Q: What does DFT-HSE06 give for monoclinic Ba2SiTe4 (P2_1/m, monoclinic)?
A: The bulk modulus calculated with the HSE06 hybrid functional is 21 GPa, the shear modulus (HSE06) is 9 GPa and the modulus of elasticity (HSE06) is 25 GPa.

Task: estimate the DFT-HSE06 result for monoclinic SrCa4(PO4)3F (P2_1/m, monoclinic).
Answer: calculated minimum direct band gap 7.35 eV

Task: estimate the PBEsol+DMFT at 600 K with no U on the anions result for grattarolaite (Fe3O3(PO4)) (double counting: following, bands: pbesol, kelvin: 600).
Answer: magnetic-ion share of the DMFT DOS at the gap edge where that share is smaller (0 if gapless or if a wide band sets the gap) 41 %

Q: What does r2SCAN+rVV10 give for rhombohedral Rb6Au2Se (R-3m, rhombohedral)?
A: The ΔHf is -0.4 eV per atom.

Q: What does r2SCAN+rVV10 give for the (101) surface of AgInTeSe (I212121)?
A: The surface energy is 0.4 J m-2.

Task: estimate the r2SCAN+U result for orthorhombic RbLi2FeO3 (Cmcm, orthorhombic).
Answer: stabilization energy of the most stable spin configuration found, collinear or not, relative to the trial's own configuration 0.0 meV per magnetic atom, stabilisation energy of non-collinear magnetic order at fixed crystal structure 0.0 meV per magnetic atom, energy gain of noncollinear order over the lowest collinear state 0.0 meV per magnetic atom, stabilisation energy of non-coplanar magnetic order with respect to the lowest-energy planar or collinear order 0.0 meV per magnetic atom, energy gain of the most stable spin configuration, collinear or otherwise, over ferromagnetic alignment 152 meV per magnetic atom and magnetisation with non-collinear order allowed 0.00 T

Task: estimate the DFT-r2SCAN result for four-layer hexagonal BaRuO3.
Answer: V/N 14 Å³/atom
As measured, BaRuO3 (R-3m) has a volume of 13.78 Å³/atom (diffraction).

Q: What does PBEsol+DMFT at 600 K with a fixed double counting, paramagnetic give for rhombohedral VCo2Pt (R-3m, rhombohedral) (double counting: fixed, kelvin: 600)?
A: The band gap of the paramagnetic state from DMFT is 0.0 eV, the ratio of the DMFT effective mass to the band mass is 1.64, the coefficient of the T-linear electronic heat capacity per formula unit in DMFT is 16.6 mJ/(mol K²), the largest PM-state long-lived site magnetic moment along one axis calculated with DMFT is 0.40 μB and the largest equal-time local moment along one axis in DMFT is 1.93 μB.

Q: What does r2SCAN, at 300 K with vibrations give for γ-Mg2GeO4?
A: The r2SCAN volume at 300 K including vibrational effects is 10.14 Å³/atom.
Experimentally, it has a volume of 10.01 Å³/atom (diffraction).

Q: What does DFT-r2SCAN give for LaMgCu2 (P63/mmc)?
A: The volumetric mass density is 5.78 g/cc, the E_compound − E_competing phases is 29 meV/atom, the cohesive energy of the solid is 3.51 eV per atom and the total DOS at the Fermi energy is 0.74 per eV per atom.

Q: What does DFT-r2SCAN give for Co2RhS4 (Imma)?
A: The incompressibility is 106 GPa.

Q: What does DFT-r2SCAN give for cubic CaPd3O4 (Pm-3n, cubic)?
A: The volumetric mass density is 7.35 g/cc, the E_compound − E_competing phases is -103 meV/atom and the cohesive energy of the solid is 4.56 eV per atom.

Task: estimate the DFT-r2SCAN result for the trigonal SrMg2N2 (10-12) surface (P-3m1, trigonal).
Answer: surface energy 1.1 J m-2

Task: estimate the r2SCAN+rVV10 result for the chalcopyrite LiInSe2 (110) surface.
Answer: IP 6.2 eV

Task: estimate the r2SCAN+U result for orthorhombic Li3NiO3 (Pnnm, orthorhombic) (remark: the magnetic order is undecided).
Answer: max. atomic moment 0.92 μB, saturation magnetization 0.17 T and magnetic energy difference ΔE = E_other − EFM (lowest-energy other order) -1 meV per magnetic atom

Task: estimate the DFT-r2SCAN result for trigonal NaLiCdO2 (P3m1, trigonal).
Answer: incompressibility 71 GPa

Task: estimate the r2SCAN+U result for Li4Mn2Si3O10 (C2/c).
Answer: incompressibility 86 GPa

Task: estimate the DFT-r2SCAN result for the orthorhombic CaPbAl4O8 (211) surface (Imm2, orthorhombic).
Answer: surface energy 1.5 J m-2

Task: estimate the DFT-r2SCAN result for barium monoferrite (BaFe2S4) (I4/m, tetragonal).
Answer: max. atomic moment 3.16 μB and saturation magnetization 0.00 T

Q: What does r2SCAN+DMFT at 600 K with a fixed double counting, paramagnetic give for D019 Ti3In (P63/mmc) (double counting: fixed, bands: r2scan, kelvin: 600)?
A: The band gap of the paramagnetic state from DMFT is 0.0 eV and the ratio of the DMFT effective mass to the band mass is 1.28.

Q: What does DFT-r2SCAN give for orthorhombic NaNi3O5 (Pnma, orthorhombic)?
A: The incompressibility is 131 GPa.

Task: estimate the r2SCAN+rVV10 result for trigonal PtAgBi2 (P-3m1, trigonal).
Answer: incompressibility 86 GPa

Q: What does DFT-r2SCAN give for tetragonal MgNi2O3 (I4/mmm, tetragonal)?
A: The calculated energy gap is 2.5 eV.

Q: What does DFT-r2SCAN give for foordite SnNb2O6?
A: The shear elastic modulus is 59 GPa and the Young's modulus is 150 GPa.

Task: estimate the r2SCAN0 result for tetragonal AgGaTe2 (I-42d, tetragonal).
Answer: calculated energy gap 2.1 eV
Measurements on it find a band gap of 1.31 eV (chalcopyrite, 300 K, direct).

Q: What does DFT-r2SCAN give for orthorhombic Y2TiO5?
A: The V/N is 13 Å³/atom.

Task: estimate the r2SCAN+D4 result for α-As2Te3 (C2/m).
Answer: incompressibility 24 GPa
In experiments on it, the bulk modulus is 24 GPa (powder, high-pressure X-ray diffraction).

Task: estimate the r2SCAN+U result for FeGa2O4 (Imma).
Answer: ΔHf -2.0 eV per atom

Q: What does r2SCAN+rVV10 give for the layered LiNbO2 (0001) surface?
A: The IP is 1.5 eV.

Q: What does DFT-r2SCAN give for trigonal SrCa2O3 (P-3m1, trigonal)?
A: The incompressibility is 108 GPa.

Task: estimate the DFT-r2SCAN result for cubic CdMn7O12.
Answer: V/N 10 Å³/atom

Q: What does r2SCAN+U give for orthorhombic Li3FeO3 (Pnma, orthorhombic)?
A: The ΔHf is -2.0 eV per atom.